## Ca3CrO4F (I4/mcm)
DFT (r2SCAN) results
largest local magnetic moment (spin contribution): 2.690 μ_B

## rutile-type CaBr2 (P42/mnm), -1% uniaxial deformation along [110]
MACE-MPA-0 (machine-learned potential) results
volume per atom: 34.4 Å³/atom
experiment: unstrained CaBr2 (Pnnm): volume 32.74 Å³/atom (diffraction)

## TaCu (Pm-3m)
DFT (PBEsol) results
density ρ: 13.86 g/cm³
average nearest-neighbor distance: 2.670 Å
a-axis lattice constant: 3.083 Å
mean distance between the tantalum site and the 8 closest atoms: 2.670 Å

## ordered In0.25Ga0.75Se0.5S0.5 (P3m1), (0001) in-plane biaxial strain of -0.75%
MACE-MPA-0+D3(BJ) (machine-learned potential) results
energy difference ΔE with respect to the unstrained lattice: 0.968 meV/atom
mean in-plane normal stress in the tension-positive convention: -0.859 GPa

## Mo
MS2 results
N(E) within ~0.2 eV of EF: 0.585 states/eV per atom
mean carrier speed at the Fermi energy: 8.146 10⁵ m/s

## CoRu3Ni2Si3 (P3m1), on the lattice of CoPt3Ni2Si3
DFT (PBE) results
calculated Eg: 0.00 eV

## PCl3 (P63)
GLLB-SC results
remark: doubtful
CBM effective mass: 2.28 m_e

## Mg3Cd3SeTe5 (P3m1)
PBEsol+D3(BJ) results
CBM effective mass: 0.11 m_e

## GaSe, 2D sheet
r²SCAN+D3(BJ) results
frequency of the lowest Γ-point optical mode (negative values denote imaginary frequencies): 57.18 1/cm

## Sc3InAl2N6 (P3m1)
SCAN results
remark: doubtful: the k-points may have missed a band edge, or a crossing of bands
calculated Eg: 0.95 eV

## C3Si5 (Cm), at p = 8 GPa
DFT (PBE) results
N(E) within ~0.2 eV of EF: 0.299 states/eV per atom

## Ta3W2C5 (I4/mmm), at p = 2 GPa
DFT (PBE) results
volume per atom: 10.9 Å³/atom